CuCeRbBr₆ (#2) by r2SCAN+rVV10 => atomic volume 36 Å^3/atom
C₁₅H₁₂O₂S (#2) by r2SCAN+rVV10 => atomic volume 10 Å^3/atom
Sc(HPO4)(H2PO4)·H2O (P21/c) by DFT-r2SCAN => atomic volume 10 Å^3/atom [experiment: volume = 10.12 Å³/atom (173 K, diffraction)]
PtPd₄Sr₂Ge₃ (#115) by DFT-r2SCAN => atomic volume 20 Å^3/atom